formula; symmetry; system; expt.; method; remark; cell volume per atom [Å³/atom]
LaPtIn3; #107; +1% biaxial strain in the (001) plane; -; PET-OMAD-S (machine-learned potential); doubtful: it relaxed to a cell whose proportions differ from the given one's by over 8%; 24.4
La3Y2LuSb3As3; #8; -; -; r²SCAN+rVV10; -; 29.1
CdPd5As; #123; -; -; HSEsol; -; 15.6
Al2BPAs2; #156; at 12 GPa; -; PBEsol; -; 17.0
In3AuSb4; I-42m; -; -; PBEsol; -; 33.1
LaGd2Pb9; #164; -; -; HISS; -; 29.1
Fe5Ir; #12; -; -; PBEsol; -; 11.7
Ag2HgSiTe2Se2; #7; -; -; r²SCAN; -; 28.5
Mn2VO4; #12; -; -; HISS; not the ground state; 12.0
Zn2Pb2BiAsSb2; #1; -; -; r²SCAN; -; 32.0
BaAu2O4; #88; +2.4% uniaxial strain along [001]; unstrained BaAu2O4 (I41/a): volume = 15.14 Å³/atom (diffraction); PBEsol; -; 15.1
CsK2TlF4; Cm; -; -; PBEsol; -; 21.9